Simulation summary

- SnMgO2 (P4mm): LDA volume 17 Å³ per atom
- chalcopyrite lithium indium ditelluride, +3% biaxial strain parallel to (001): SevenNet-l3i5 (machine-learned potential) volume 35 Å³ per atom
- Zn2Pb2STe3 (Pm): PET-OMAD-S (machine-learned potential) volume 29 Å³ per atom
- indium mononitride (P63/mmc): r2SCAN volume 13 Å³ per atom; vs measured: InN (P63mc): volume = 15.39 Å³/atom (diffraction)
- HfCrCN (R3m): PBEsol (remark: not the ground state) volume 10 Å³ per atom
- ReMo3Se8 (Pmm2): r2SCAN+rVV10 volume 21 Å³ per atom
- TiSn3S4Te4 (R3m), -2.4% biaxial strain in the (0001) plane: PBEsol volume 27 Å³ per atom
- CdMnTe2 (P3m1): PET-OMat-S (machine-learned potential) (remark: not the ground state) volume 34 Å³ per atom
- ordered InP0.5As0.5 (R3m), +2% strain applied along the [11-20] axis: LAK volume 29 Å³ per atom
- ZnSnTe2 (R-3m): PBEsol volume 26 Å³ per atom
- VTiPb2O6 (P4/mmm): PBEsol volume 12 Å³ per atom
- NbW2HfC4 (Pmm2): SCAN volume 11 Å³ per atom
- GaCdCuO3 (P3m1), at 4 gigapascals: AM05+U volume 11 Å³ per atom
- tritantalum pentanitride (Imm2): LDA volume 11 Å³ per atom; vs measured: Ta3N5 (Cmcm): volume = 12.73 Å³/atom (diffraction)
- In6Se7 (P21/m): PET-MAD-S 1.6 (machine-learned potential) volume 26 Å³ per atom; vs measured: In6Se7 (P21): volume = 25.55 Å³/atom (diffraction)
- ReWSe4 (Cm), +1.6% biaxial strain parallel to (100): PBE+D3(BJ) volume 20 Å³ per atom
- HgZnSSe (P3m1), -2.4% biaxial strain in the (10-10) plane: MACE-MPA-0 (machine-learned potential) volume 25 Å³ per atom
- Cu2CaSi2 (I4/mmm), at 4 gigapascals: PET-OMat-S (machine-learned potential) volume 16 Å³ per atom; vs measured: Cu2CaSi2 (I4/mmm) at ambient pressure: volume = 16.32 Å³/atom (diffraction)
- palmierite-type Ba3Nb2O8 (R-3m), +1.5% uniaxial strain along [1-100]: PBE volume 18 Å³ per atom; vs measured: unstrained Ba3Nb2O8 (R-3m): volume = 17.29 Å³/atom (diffraction)
- AlGa2InP4 (P-4m2), +3% strain applied along the [001] axis: PET-OMat-S (machine-learned potential) volume 22 Å³ per atom
- Ni2SrAs2 (I4/mmm), -2.4% biaxial strain parallel to (001): MACE-MPA-0 (machine-learned potential) volume 18 Å³ per atom
- MoVTa2P4 (Pm), +1% strain applied along the [010] axis: PBE volume 15 Å³ per atom
- ordered W0.25Mo0.75 (P2/m): PBEsol volume 15 Å³ per atom
- trigonal tellurium, +2% strain applied along the [1-100] axis: MACE-MPA-0+D3(BJ) (machine-learned potential) (remark: doubtful: it relaxed to a cell whose proportions differ from the given one's by over 8%) volume 31 Å³ per atom; vs measured: unstrained Te (P3121): volume = 33.94 Å³/atom (diffraction)
- Ta2HfV2C5 (Immm), +1.6% biaxial strain parallel to (010): PET-OMat-S (machine-learned potential) volume 11 Å³ per atom
- ordered In0.5Ga0.5N (R3m): PET-MAD-S 1.6 (machine-learned potential) volume 13 Å³ per atom
- GeSi3C3Sn (P3m1), +2.4% biaxial strain in the (11-20) plane: PET-OMat-S (machine-learned potential) volume 15 Å³ per atom
- hcp lanthanum metal (P63/mmc): PBEsol volume 35 Å³ per atom; vs measured: La (Fm-3m): volume = 37.13 Å³/atom (diffraction)
- La2OSe2 (P21/c), -1.6% biaxial strain parallel to (001): PBEsol volume 23 Å³ per atom
- ScSb3Se4Te2 (R3m), -0.5% biaxial strain parallel to (0001): LDA volume 27 Å³ per atom
- WTa3O8 (Cmmm), +1% biaxial strain in the (001) plane: PET-OMat-S (machine-learned potential) volume 12 Å³ per atom
- Ga3AlAs2Bi2 (Cm): r2SCAN volume 27 Å³ per atom